Q: What does DFT (PBEsol) give for zincblende aluminum phosphide (at a pressure of 4 GPa)?
A: The theoretical smallest direct gap is 3.489 eV.
When AlP (F-43m) at ambient pressure is measured, the smallest direct gap is 3.62 eV.

Q: What does r2SCAN meta-GGA give for TiMoSi [I41md] (remark: without LO-TO splitting)?
A: The highest zone-center phonon is 424 cm-1.

Task: estimate the DFT (PBEsol) result for MoP₃TaW [P3m1].
Answer: theoretical band gap 0.00 eV

Q: What does DFT (PBEsol) give for pyrite iron disulfide (at a pressure of 15 GPa) (remark: without LO-TO splitting)?
A: The highest zone-center phonon is 488 cm-1.
Experimentally, FeS2 (pyrite, cubic, Pa-3) at ambient pressure has a highest zone-centre phonon of 430 cm⁻¹ (single crystal, 300 K, micro-Raman).